Computed values

Compound & Space group & measured & Functional & V/N [Å³ per atom] \\
\hline
NbPt2 & Fd-3m & NbPt2 (Immm): volume = 15.60 Å³/atom (diffraction) & PBEsol & 16.2 \\